First-principles data

GaHf4S8 [R-3m] by r²SCAN → permittivity at 633 nm (ε1) 8.1, permittivity at 633 nm (ε2) 1.1
SrCuGa [#198] by r²SCAN → bulk modulus 52 GPa
La4BiAsTe2 [#10] by r²SCAN+rVV10 (remark: metallic, and in good metals electrons carry most of the heat) → bulk over shear modulus 1.84, longitudinal sound speed 3.91 km/s, transverse sound speed 2.19 km/s, mean sound speed 2.44 km/s, Debye temperature 226 K, minimum lattice thermal conductivity 0.45 W/(m K)
SrTiF5 [#15] by r²SCAN+U → nearest neighbours (Ti–F) 1.90 Å, nearest neighbours (Sr–F) 2.44 Å
KCeS2 [R-3m] by r²SCAN+rVV10 → net magnetic moment 0.25 μB per atom
CrCl2F4 [#12] by r²SCAN+rVV10 → field gradient Vzz (Cr) 10.2 ×10²¹ V/m², field gradient's asymmetry (Cr) 0.58, quadrupole coupling size (Cr) 37.1 MHz, highest NQR line (Cr) 19.5 MHz, field gradient Vzz (Cl) 48.1 ×10²¹ V/m², field gradient's asymmetry (Cl) 0.51
cubic CsCdBr3 by r²SCAN+rVV10 → calculated least direct gap 1.86 eV [observed: CsCdBr3 (P63/mmc): optical gap = 4.1 eV (experimental value quoted from earlier work)]
Li2V3O6 [#1] by r²SCAN+U → mean electron effective mass 35.00 electron masses
LaIr4In2Ge4 [#121] by r²SCAN → elastic constant (C11) 271 GPa, elastic constant (C12) 72.5 GPa, elastic constant (C13) 107 GPa, elastic constant (C33) 271 GPa, elastic constant (C44) 86.8 GPa, elastic constant (C66) 19.0 GPa
Ba2AuHfTe5 [Cmc21] by r²SCAN+rVV10 → states at the Fermi level per eV per atom of its element (Ba 5d) 0.059, states at the Fermi level per eV per atom of its element (Au 5d) 0.27, states at the Fermi level per eV per atom of its element (Hf 5d) 0.083, states at the Fermi level per eV per atom of its element (Te 5s) 0.004, states at the Fermi level per eV per atom of its element (Te 5p) 0.37
Mn2OF3 [#63] by HSE06 → calculated least direct gap 1.69 eV
Ba2CmReO6 [#225] by r²SCAN → states at the Fermi level 0.39 per eV per atom
Sc4Ru2ZnGa [#166] by r²SCAN → mean Bader charge (Sc) 1.49 e, mean Bader charge (Ru) -1.94 e, mean Bader charge (Zn) -0.92 e, mean Bader charge (Ga) -1.16 e
C14H9N3O3 [#4] by HSE06 → calculated band gap 3.03 eV
HfTi2Ni [P4/mmm] by r²SCAN → unscreened plasma energy of free electrons 3.62 eV, least unscreened plasma energy over polarisations 3.18 eV, lowest plasmon 16.58 eV, plasmonic quality −ε1/ε2 at 633 nm 0.37, sunlight absorbed by an opaque piece 38 %, daylight through a 10 nm film 26 %
Ca3Zn11 [#71] by r²SCAN → colour CIELAB (L*) 86, colour CIELAB (a*) 1, colour CIELAB (b*) 2, colour CIELAB (C*) 2